DFT results

Zr3Se2 [I4/mmm] / rVV10 / volume: 22.5 Å³/atom
C18H10F6 [No. 2], under 2 GPa / rVV10 / volume: 9.0 Å³/atom; vs measured: C18H10F6 (P-1) at ambient pressure: volume = 10.45 Å³/atom (183 K, diffraction)
Ti4NbCo5 intermetallic [No. 123], under 16 GPa / DFT-PBEsol / volume: 11.9 Å³/atom
VNiAs (vanadium nickel arsenide) [No. 62], +3% uniaxial strain parallel to [100] / PET-MAD-S 1.6 (machine-learned potential) / volume: 12.9 Å³/atom
PbMg4Se2Te3 [No. 119] / DFT-PBEsol / volume: 32.4 Å³/atom
hexagonal-diamond Ge [P63/mmc], +3% biaxial strain in the (11-20) plane / PET-OMAD-S (machine-learned potential) / volume: 23.9 Å³/atom; vs measured: unstrained Ge (Fd-3m): volume = 22.63 Å³/atom (298 K, diffraction)
NbTa5Mo6 [Immm] / PET-MAD-S 1.6 (machine-learned potential) / volume: 16.8 Å³/atom
C18H10Cl2O2S2 [P-1], +0.75% uniaxial strain along [100] / r2SCAN+D3(BJ) / volume: 11.0 Å³/atom; vs measured: unstrained C18H10Cl2O2S2 (P-1): volume = 11.20 Å³/atom (130 K, diffraction)
CrPt2Cd intermetallic [No. 123] / PET-OMat-S (machine-learned potential) / volume: 15.5 Å³/atom
Hf4CuAu3Ge8 (hafnium copper gold germanide) [No. 121] / DFT-PBEsol / volume: 17.1 Å³/atom
Al6Se5S [No. 156] / HSE06+D3 / volume: 24.7 Å³/atom
CuMoO4 [C2/c] / r2SCAN+rVV10 / volume: 11.6 Å³/atom; vs measured: CuMoO4 (P-1): volume = 12.68 Å³/atom (diffraction)